DFT results

Formula	Space group	Functional	Remark	Result	measured
AuHgSCl	Pbcm, #57	r2SCAN+D3	-	mean atomic volume 25.3 Å³/atom	-
Cr₃MnLiS₆	C2, #5	r2SCAN	-	net magnetization 1.27 μB/atom	-
In₂RhNa	Cmcm, #63	r2SCAN	-	net magnetization 0.00 μB/atom	-
Be₂BPN₄	I4̄, #82	the RPA on formation and cohesion (on PBEsol's orbitals)	-	random-phase-approximation (RPA) formation energy -1.11 eV per atom; RPA atomization energy per atom 5.42 eV per atom	-
MoSi2N4	P63/mmc	derived from the RPA on formation and cohesion (on PBEsol's orbitals)	-	RPA formation energy per N atom -1.65 eV	-
FeAgOF₂	P6₃/mmc, #194	r2SCAN+U	-	mean atomic volume 13.3 Å³/atom	-
VNiLiF₆	P4₂nm, #102	PBE	-	ΔE_f -2.51 eV per atom	-
VCr₄CoS₈	P2/m, #10	r2SCAN	-	net magnetization 0.00 μB/atom	-
Lu8B18O27Cl24	R3	r2SCAN+rVV10	-	crystallographic density D_x 3.48 g/cm^3; signed distance to the hull of all other phases (positive above) 42 meV per atom; cohesive energy E_c 5.91 eV per atom	-
ordered Mg₀.₅Cd₀.₅S	F4̄3m, #216	r2SCAN with spin-orbit coupling	-	spin-orbit split-off energy Δ_SO (r2SCAN) 0.055 eV; r²SCAN spin-splitting energy ΔE at the VBM 1 meV; CBM spin splitting (r2SCAN) 0.000 meV; r2SCAN Rashba coefficient α_R at the CBM 0.00 eV Å; valley splitting at the valence band maximum (r2SCAN) 0.000 meV	-
RbFeSBr2	Immm	r2SCAN+rVV10	-	maximum atomic magnetic moment μ_max 3.38 μ_B; magnetization 0.00 T; E(lowest non-FM order) − E(FM) -378 meV per magnetic atom	-
InAuMg	R3̄m, #166	r2SCAN	-	signed distance to the hull of all other phases (positive above) 27 meV per atom; DOS(E_F) 0.33 per eV per atom	-
Ca5Se4I2	P-3m1	r2SCAN+rVV10	-	crystallographic density D_x 3.95 g/cm^3; signed distance to the hull of all other phases (positive above) 43 meV per atom; cohesive energy E_c 4.41 eV per atom	-
GaNi₈Ti	P4/m, #83	r2SCAN+rVV10	the magnetic order is undecided	maximum atomic magnetic moment μ_max 0.43 μ_B; magnetization 0.27 T; magnitude of the spin polarisation of the Fermi-level density of states 54 %; E(lowest non-FM order) − E(FM) 1.6 meV per magnetic atom	-
Pb₄Ba₅Ra₃	Pm, #6	r2SCAN+rVV10	-	shear elastic modulus 11 GPa; Young's modulus 27 GPa	-
BiSbTeSe₂	R3m, #160	r2SCAN+D4	-	net magnetization 0.00 μB/atom	-
ZrAg₃KTe₄	P4̄3m, #215	r2SCAN+rVV10	-	crystallographic density D_x 5.09 g/cm^3; signed distance to the hull of all other phases (positive above) 100 meV per atom; cohesive energy E_c 3.49 eV per atom	-
Au4InBi	F-43m	r2SCAN	-	ΔE_f -0.01 eV per atom	-
K2CrF6	P-3m1	r2SCAN+rVV10	-	computed smallest direct gap 0.74 eV	-
Sc2H	P-3m1	PBE	-	ΔE_f -0.27 eV per atom	-
ZnSO4	P-43n	r2SCAN	-	ΔE_f -1.54 eV per atom	ZnSO4 (orthorhombic, Pnma): formation enthalpy -982.8 kJ/mol (298 K)
SrScO2F	Cmcm	r2SCAN+rVV10	-	net magnetization 0.00 μB/atom	-
dicopper tin trisulfide	C222, #21	r2SCAN+rVV10	-	mean atomic volume 19.7 Å³/atom	Cu2SnS3 (Cc): volume 20.06 Å³/atom (293 K, diffraction)
RbFeBr3	I4/mmm	r2SCAN	-	net magnetization 0.00 μB/atom	-